PbMnTeO₆(112̄0) surface (space group No. 149), film thickness 10.2 Å by MACE-MPA-0 (machine-learned potential) (remark: not the ground state) => surface formation energy 0.9 J m⁻²
Al₆PdLa₂(101̄0) surface (space group No. 164), film thickness 15.7 Å by r²SCAN+SOC => average DOS within approximately ±0.2 eV of the Fermi level 0.537 states/eV per atom
Al₂Cu₃NiHf₂ (space group No. 156), substitutional Zr on the Hf site (14-fold site), 1/8 substitution by r²SCAN+SOC (remark: doubtful: it includes the strain energy of another functional's geometry) => ΔE_sub -0.1 eV
GaIn₄N₅ (space group No. 160), neutral N monovacancy (site 3 of 5), 30 atoms per supercell by r²SCAN+D3(BJ) => computed largest gap near E_F 0.578 eV, computed highest occupied to lowest unoccupied eigenvalue gap 0.000 eV; vs expt.: Ga0.2In0.8N (alloy, P63mc): band gap 0.98 eV (film, 10 K, photoluminescence)
SnTi₂ZrSe₈ (space group No. 12), 2D slab, 1L nanosheet by rVV10 => enthalpy of formation -0.8 eV/atom
Ga₂In₂N₃As (space group No. 8), neutral interstitial F, pure-element reservoirs, 32-atom supercell by r2SCAN meta-GGA (remark: doubtful) => E_f -3.4 eV
BaSiTe3 (space group P-1) by HSE06 hybrid DFT => computed direct gap E_g,dir 1.946 eV
Pb2SnS2Te (space group P-3m1) by PET-OMat-S (machine-learned potential) (remark: without LO-TO splitting) => ω_max(Γ) 206 cm⁻¹
NiRh₅Ir₄ (space group No. 123) by DFT (PBEsol) => Debye temperature from elastic constants 468.8 K
HgSn₅Se₆(010) surface (space group No. 12), film thickness 12.5 Å by optPBE-vdW (remark: doubtful: it includes the strain energy of another functional's geometry) => surface formation energy 0.3 J m⁻²
Nb₃TeI₇ (space group No. 156), 2D slab, number of layers: 3 by DFT-LDA (remark: doubtful) => ionization potential 4.4 eV
AlIn₃Pd₄(110) surface (space group No. 123), film thickness 11.1 Å by DFT (PBEsol) => average DOS within approximately ±0.2 eV of the Fermi level 0.390 states/eV per atom
Cu₄Ni₂Sc(101) surface (space group No. 139), film thickness 11.2 Å by HSE06 hybrid DFT (remark: doubtful: it includes the strain energy of another functional's geometry) => surface formation energy 1.7 J m⁻²
AlGeO₃ (space group No. 162) by r2SCAN meta-GGA => effective mass of electrons 0.43 m_e
Ni₅Ir(101̄0) surface (space group No. 189), film thickness 7.5 Å by HSE03 => net magnetic moment μ 0.9 μB per atom
TiZrSe₂Te₂, substitutional Br on the Te site (site 4 of 4) in a sheet, 1/12 substitution by r²SCAN+D3(BJ) (remark: doubtful) => average DOS within approximately ±0.4 eV of the Fermi level 0.434 states/eV per atom